Computed values

α-Th by DFT (r2SCAN) → V/N 32 Å³ per atom [experiment: volume 32.86 Å³/atom (diffraction)]
Li11Ti5O16 (P-1) by hybrid DFT (HSE06) → calculated minimum vertical gap between the valence and conduction bands 4.12 eV
Ag3Mg2O2(AsO4) (Cm) by DFT (r2SCAN) → calculated band-gap energy 1.2 eV
Co2MnN3 (Imm2) by DFT (r2SCAN) → modulus of rigidity (G) 62 GPa, elastic modulus 165 GPa
hexagonal ZrN(101̄2) surface (P6₃/mmc, #194) by DFT (LDA) → surface energy 2.4 J m-2
monoclinic Ba₃SnP₃ (P2₁/c, #14) by r2SCAN+rVV10 → bulk elastic modulus 42 GPa
hexagonal ScReC₂(101̄1) surface (P6₃/mmc, #194) by DFT (r2SCAN) → surface energy 3.0 J m-2
rhombohedral Rb₂Cu₃O₄ (R3̄m, #166) by r2SCAN+U+rVV10 → calculated band-gap energy 1.6 eV
triclinic BeAl₁₅Hf₇VO₄₀ (P1, #1) by r2SCAN0 → ΔEf -3.4 eV/atom
trigonal RbMgAlH₆ (P3m1, #156) by r2SCANh → V/N 18 Å³ per atom
cubic AcP(100) surface (Fm3̄m, #225), slab: large by r2SCAN+rVV10 → adsorption energy of CO calculated with this run's functional -0.52 eV
orthorhombic Sr₂ZnO₃ (Immm, #71) by r2SCAN+U → V/N 15 Å³ per atom